DFT results

cubic perovskite cesium cadmium bromide was studied in SevenNet-0 (machine-learned potential), where its ΔHf equals -1.4 eV atom⁻¹. When CsCdBr3 (P63/mmc) is measured, the formation enthalpy is -743 kJ/mol (powder, 298.1 K, solution calorimetry). PbSrSn2O6 (P4mm) was studied in DFT-PBE (remark: doubtful; without LO-TO splitting), where its top zone-centre optical mode equals 686 cm⁻¹.